First-principles data

At the MACE-MPA-0 (machine-learned potential) level, KLiAuAs (R3m) shows a volume of 26.2 Å³/atom.
At the PBEsol level, ZnS (zinc sulfide) (P3m1) (under 4 GPa) shows a volume of 18.4 Å³/atom. When ZnS (10-layer polytype, P63mc) at ambient pressure is measured, the volume is 19.76 Å³/atom (diffraction).
At the r²SCAN level, Cd3Be2S3Te2 (I-4m2) shows a volume of 24.2 Å³/atom.
At the HSE06 level, Ti2P2O9 (P2_1/c) (uniaxial strain ∥ [010]: +1.6%) shows a volume of 15.6 Å³/atom. Measurements on unstrained Ti2P2O9 (P-1) find a volume of 14.88 Å³/atom (diffraction).
At the r²SCAN+rVV10 level, Ca2CdZnO2S2 (P3m1) shows a volume of 18.1 Å³/atom.
According to r²SCAN, MoWCoNi2Si4 (C2) (at 8 GPa) has a volume of 13.4 Å³/atom.
According to r²SCAN, Sn2Cd4Se3Te3 (Cm) has a volume of 32.8 Å³/atom.
At the PET-OMat-S (machine-learned potential) level, CsSrH3 (Pm-3m) (uniaxial strain ∥ [001]: -1%) shows a volume of 23.2 Å³/atom.